r²SCAN predicts that YPd6Si (yttrium palladium silicide) (#123) has an atomic volume of 15.7 Å³ per atom.

PBEsol gives the Ti-Cu-Al compound TiCu2Al3 (#6) an atomic volume of 14.1 Å³ per atom.

LDA gives O1 Se1 Zn2 (#156) (at a pressure of 1 GPa) an atomic volume of 15.9 Å³ per atom.

PBEsol predicts that BaZnBO3F (P-6) (+1% biaxial strain in the (11-20) plane) has an atomic volume of 13.6 Å³ per atom. As measured, unstrained BaZnBO3F (P-6) has a volume of 13.59 Å³/atom (diffraction).

MACE-MPA-0 (machine-learned potential) predicts that the Ca-Pd-Sn-Pb compound Ca3Pd6Sn2Pb (#12) has an atomic volume of 21.4 Å³ per atom.

r²SCAN gives Cd2 O4 Si1 (#122) an atomic volume of 13.7 Å³ per atom.

HSE06 gives the Mg-Ru-Ga compound MgRuGa (#47) an atomic volume of 17.9 Å³ per atom.

r²SCAN predicts that ordered Ba0.75Ca0.25O (#65) has an atomic volume of 19.4 Å³ per atom.

r²SCAN+D3(BJ) gives TiF (titanium fluoride) (#166) ((0001) in-plane biaxial strain of +2%) an atomic volume of 13.2 Å³ per atom.

r²SCAN predicts that RbRhO2 (rubidium rhodium oxide) (#166) has an atomic volume of 13.6 Å³ per atom.

optB88-vdW gives Hf1 Se1 Te1 (#12) ((100) in-plane biaxial strain of +1.5%) an atomic volume of 29.3 Å³ per atom.

rVV10 gives Bi2 S2 Te1 (#8) an atomic volume of 29.6 Å³ per atom.